Calculated properties

tetragonal Cu$_2$Au$_4$Ga [I4/mmm, no. 139] was studied in r2SCAN, where its volume equals 16 Å³/atom.
Within r2SCAN, monoclinic EuIn$_4$ [C2/m, no. 12] is found to have a volume of 28 Å³/atom. As measured, it has a volume of 27.29 Å³/atom (diffraction).
Within r²SCAN+U, cubic Cr$_3$B$_7$O$_{13}$I [F-43c, no. 219] is found to have a volume of 9 Å³/atom. In experiments on it, the volume is 9.49 Å³/atom (diffraction).
tetragonal YNiGa$_6$ [P4/mmm, no. 123] was studied in r2SCAN, where its volume equals 17 Å³/atom.
rhombohedral Fe$_3$Ni$_2$ [R-3m, no. 166] was studied in r2SCAN, where its volume equals 11 Å³/atom.
hexagonal HgVSe$_2$ [P6$_3$/mmc, no. 194] was studied in r²SCAN+rVV10, where its volume equals 22 Å³/atom.
Within r2SCAN, tetragonal PtHg$_2$ [P4/mmm, no. 123] is found to have a volume of 22 Å³/atom. When it is measured, the volume is 21.33 Å³/atom (diffraction).
Within r2SCAN, tetragonal Y$_2$RuAu [P4/mmm, no. 123] is found to have a volume of 21 Å³/atom.
Within r2SCAN, tetragonal Mg$_2$NiPt$_9$ [P4/mmm, no. 123] is found to have a volume of 15 Å³/atom.
Within r²SCAN+rVV10, monoclinic Cu$_3$CdCl$_8$ [C2/m, no. 12] is found to have a volume of 22 Å³/atom.
Within r2SCAN, tetragonal Ta$_2$NbAu$_2$ [I4/mmm, no. 139] is found to have a volume of 18 Å³/atom.
Within r2SCAN, V6WCr [Cmmm] is found to have a volume of 13 Å³/atom.